compound & space group & functional & result & measured \\
\hline
tetragonal MgAu$_{12}$In$_{3}$ & P4/mmm & r²SCAN & ħω_p (intraband, unscreened) 7.55 eV; lowest principal unscreened plasma frequency 7.26 eV; −ε′/ε″ (633 nm) 1.3; solar absorptivity of the opaque material 22 %; VLT (10 nm film) 36 %; width of the hyperbolic frequency range 0.00 eV & - \\
V & Im-3m & r²SCAN & ħω_p (intraband, unscreened) 8.19 eV; position of the lowest plasmon resonance 6.89 eV; solar absorptivity of the opaque material 37 %; VLT (10 nm film) 19 %; average interband contribution to Im(ε) in the 800–2500 nm range 8.2 & plasma energy = 5.16 eV (Drude fit by eye to infrared optical constants) \\